Calculated properties

Q: What does PET-OMat-S (machine-learned potential) give for PbCdSn<sub>2</sub>Sb<sub>4</sub> [I-4, #82] ((001) plane strained biaxially by +0.8%)?
A: The E(ε) − E(0) is 0.450 meV atom⁻¹ and the direction-averaged in-plane stress σ<sub>ip</sub> (positive for tension) is 0.215 GPa.

Q: What does r²SCAN give for Al2BAs3 [I-4m2] (-1.5% biaxial strain in the (001) plane)?
A: The E(ε) − E(0) is 4.426 meV atom⁻¹ and the direction-averaged in-plane stress σ<sub>ip</sub> (positive for tension) is -2.442 GPa.

Q: What does HSE06 give for Pb5SSe3Te [I4mm] (-2.25% uniaxial strain along [001], other dimensions held) (remark: without LO-TO splitting)?
A: The highest Γ-point phonon frequency is 199 1/cm.

Q: What does r²SCAN give for beryllium monosulfide (BeS) [P4<sub>2</sub>/mnm, #136] (-0.5% strain applied along the [001] axis)?
A: The lattice parameter along the a axis is 5.920 Å, the c-axis lattice parameter is 3.445 Å, the density ρ is 2.260 g cm⁻³, the average nearest-neighbor distance ⟨d<sub>NN</sub>⟩ is 2.084 Å, the shortest bond length from Be to its first coordination sphere is 2.084 Å and the longest Be–neighbour distance in the first coordination sphere is 2.135 Å.
As measured, unstrained BeS (ZnS type, F-43m) has a density of 2.36 g/cm³.

Q: What does r²SCAN give for Mg4LaZn [P4/mmm] (remark: without LO-TO splitting)?
A: The highest Γ-point phonon frequency is 266 1/cm.

Q: What does r2SCAN+D3(BJ)-ATM give for ZrOHI [R-3m, #166] (pressure: 8 GPa)?
A: The calculated VBM–CBM gap is 2.5 eV.

Q: What does GGA-PBEsol give for antiperovskite potassium auride oxide?
A: The ν<sub>H</sub> is 0.251, the longitudinal wave velocity of the polycrystalline aggregate is 3.129 km s⁻¹, the shear sound speed (polycrystalline) is 1.804 km s⁻¹ and the θ<sub>D</sub>^el is 195.9 K.

Q: What does MS-B86bl give for Ag<sub>3</sub>Al [Pmm2, #25]?
A: The calculated VBM–CBM gap is 0.0 eV.

Task: estimate the HSE06 result for BaAg2Se2 [P-3m1].
Answer: E<sub>f</sub> -1.1 eV/atom

Q: What does r²SCAN give for CsYZnSe<sub>3</sub> [Cmcm, #63]?
A: The density ρ is 4.749 g cm⁻³, the average nearest-neighbor distance ⟨d<sub>NN</sub>⟩ is 2.731 Å, the lattice parameter along the a axis is 4.156 Å, the b is 16.07 Å, the c-axis lattice parameter is 10.98 Å and the ⟨d⟩ from the Zn site to its 4 NNs is 2.494 Å.
When it is measured, the density is 4.864 g/cm³ (orthorhombic, single crystal, 153 K, X-ray density) and a = 4.141, b = 15.815, c = 10.928 Å (153 K, diffraction, on the paper's own axes).

Q: What does EAM (force field) give for Pt<sub>3</sub>Ag [I4/mmm, #139]?
A: The volume per atom is 15 Å³/atom.
When Pt3Ag (Pm-3m) is measured, the volume is 14.83 Å³/atom (diffraction).

Task: estimate the LDA result for La2AgCuSi2 [P-6m2].
Answer: E<sub>f</sub> -0.6 eV/atom

Q: What does r2SCAN-L give for RbHCl<sub>2</sub> [I4/mcm, #140] (remark: doubtful)?
A: The hole effective mass m<sub>h</sub>* harmonically averaged over directions is 1.607 m0.

Q: What does SevenNet-l3i5 (machine-learned potential) give for Mg<sub>3</sub>HgTe<sub>4</sub> [Pm, #6] (keeping the Cd<sub>3</sub>HgTe<sub>4</sub> lattice)?
A: The lowest optical phonon frequency at Γ (imaginary shown as negative) is 22.78 1/cm.

Task: estimate the HSE06 result for Ge<sub>4</sub>Si<sub>3</sub>C [Pm, #6] ((100) plane strained biaxially by -3.6%).
Answer: calculated VBM–CBM gap 0.0 eV

Q: What does TASK give for Ag<sub>2</sub>SnS<sub>2</sub>Te [Imm2, #44]?
A: The electron effective mass m* is 0.15 m0.

Task: estimate the HSE06 result for CoAl<sub>7</sub> [P2/m, #10] (remark: without LO-TO splitting).
Answer: highest Γ-point phonon frequency 417 1/cm

Q: What does HSE06+D3 give for YHBrI [P63mc]?
A: The volume per atom is 25 Å³/atom.

Task: estimate the HSE06 result for Hf<sub>2</sub>VPt [P4/mmm, #123].
Answer: volume per atom 18 Å³/atom

Q: What does r²SCAN give for SnPb<sub>3</sub>C<sub>2</sub>Ge<sub>2</sub> [Pmm2, #25] (under biaxial strain of +1.6% in the (001) plane, other dimensions fixed)?
A: The average nearest-neighbor distance ⟨d<sub>NN</sub>⟩ is 2.447 Å, the shortest bond length from Sn to its first coordination sphere is 2.298 Å and the longest Sn–neighbour distance in the first coordination sphere is 2.298 Å.

Task: estimate the MACE-MPA-0 (machine-learned potential) result for Sc<sub>2</sub>In<sub>2</sub>N [R-3m, #166].
Answer: E<sub>f</sub> -0.9 eV/atom

Q: What does GGA-PBEsol give for PbSi<sub>3</sub>C<sub>6</sub> [Cm, #8] (pressure: 10 GPa) (remark: without LO-TO splitting)?
A: The highest Γ-point phonon frequency is 1142 1/cm.

Q: What does HSE06+BSE give for boron monoselenide (BSe) [R-3m, #166]?
A: The exciton binding energy (lowest direct state) is 0.266 eV, the photon energy of the first optically allowed exciton resonance is 3.609 eV and the n at 589 nm including e–h interaction is 2.902.

Task: estimate the r2SCAN+D3(BJ) result for antimony selenide bromide (SbSeBr) [P6<sub>3</sub>mc, #186].
Answer: E<sub>f</sub> -0.5 eV/atom